Computed values

| Crystal | Space group | Case | Theory | Remark | Result | experimental value |
|---|---|---|---|---|---|---|
| Au3 Co3 Sn2 | Pm, monoclinic | +1% uniaxial deformation along [010] | DFT-PBEsol | - | density of states within about 0.4 eV of the Fermi level 1.004 states/eV per atom; largest spin moment on one atom 1.177 μB; energy relative to the unstrained cell 0.464 meV/atom; uniaxial stress, positive in tension 0.896 GPa | - |
| Al1 Mn5 Si2 | I4/mmm, tetragonal | - | DFT-r2SCAN | - | formation energy -0.12 eV/atom | - |
| SrEuAg2Cu2Ge4 | C222 | - | SevenNet-0 (machine-learned potential) | - | volume 20.2 Å³/atom | - |
| SrPbHf2O6 | Pmma | Pmma order with 67% unlike pairs | OFR2 | doubtful: it includes the strain energy of another functional's geometry | energy relative to the Imm2 order 0.709 meV/atom | - |
| C6H18BGaO | P21/c, monoclinic | under 1 GPa pressure | HSE06+D3 | - | volume 7.9 Å³/atom | C6H18BGaO (P21/c) at ambient pressure: volume = 9.26 Å³/atom (190 K, diffraction) |
| Ba3 P4 Sb2 | C2/c, monoclinic | - | DFT-r2SCAN | - | density 4.454 g/cm³; mean distance to the nearest neighbour 2.729 Å; lattice constant a 13.77 Å; lattice constant b 12.73 Å; lattice constant c 6.635 Å; β of the conventional cell 90.76 ° | - |
| Cu1 Ga2 La1 Pt4 | C2/m, monoclinic | +1.5% equibiaxial strain in (001), other strain components zero | DFT-PBEsol | doubtful: it relaxed to a cell whose proportions differ from the given one's by over 8% | density of states within about 0.2 eV of the Fermi level 0.442 states/eV per atom; energy relative to the unstrained cell 8.445 meV/atom; mean in-plane stress, positive in tension 5.311 GPa | - |
| Ga4AlBAs6 | P3m1 | - | DFT-PBEsol | - | lowest optical phonon at the zone centre (negative if imaginary) 38.27 cm⁻¹ | - |
| Au1 Co6 In4 Ni1 | P3m1, trigonal | - | DFT-PBEsol | - | magnetic moment 0.62 μB/atom | - |
| Au1 Ir1 Mg4 Rh2 | R-3m, rhombohedral | - | SevenNet-0 (machine-learned potential) | without LO-TO splitting | highest zone-center phonon 285 cm-1 | - |
| C1 I2 Sc2 | P-3m1, trigonal | (0001)-plane biaxial strain: -1.5% | HSE06+D3 | - | volume 22.7 Å³/atom | - |
| Co6 Cu1 Ti5 | Immm, orthorhombic | - | DFT-HSE06 | - | formation energy -0.09 eV/atom | - |
| Al1 La1 O5 Ti1 | C2/c, monoclinic | cell parameters taken from LaAlSiO5 | DD-r2SCANH | - | calculated smallest direct gap 6.183 eV; median energy of the optical transitions 11.38 eV | - |
| MoPO5 | C2/c | at 8 GPa | N12 | - | magnetic moment 0.14 μB/atom | - |
| Al1 Cu5 Nb2 | Pmmm, orthorhombic | cell parameters taken from Nb2Ru5Al | DFT-r2SCAN | - | mean distance to the nearest neighbour 2.668 Å; mean distance from the Cu site to its 12 nearest neighbours 2.763 Å | - |
| CH3Cl | Cmc21, orthorhombic | - | r2SCAN+rVV10 | - | volume 11.1 Å³/atom | - |
| Ba2 Lu1 O6 W1 | P4/mmm, tetragonal | +2% uniaxial deformation along [100] | DFT-r2SCAN | - | volume 14.8 Å³/atom | - |
| F3 In1 | R-3c, rhombohedral | (0001)-plane biaxial strain: -2% | DFT-r2SCAN | - | electron effective mass 0.49 m_e | - |
| Bi4 Cs1 Te6 | C2/m, monoclinic | (100)-plane biaxial strain: +1% | DFT-PBEsol | - | hole mass (harmonic mean over directions) 0.134 m_e; energy relative to the unstrained cell 1.497 meV/atom; mean in-plane stress, positive in tension 0.648 GPa | - |
| InHfTi2N4 | P2/m | +6.75% shear strain between [001] and [010] | DFT-PBEsol | - | density of states within about 0.2 eV of the Fermi level 0.463 states/eV per atom; energy relative to the unstrained cell 22.11 meV/atom; shear stress 9.713 GPa | - |
| M-type LuTaO4 | - | (100)-plane biaxial strain: +2% | DFT-r2SCAN | - | volume 12.2 Å³/atom | unstrained LuTaO4 (P2/c): volume = 11.92 Å³/atom (diffraction) |
| Cl6 Mn1 Sn1 | P312, trigonal | - | DFT-r2SCAN | not the ground state | magnetic moment 0.62 μB/atom | - |
| C1 In1 Mn1 Ti1 | P63mc, hexagonal | - | SevenNet-0 (machine-learned potential) | - | formation energy -0.34 eV/atom | - |
| Ga4BP5 | I-4m2 | - | LAK | - | volume 19.0 Å³/atom | - |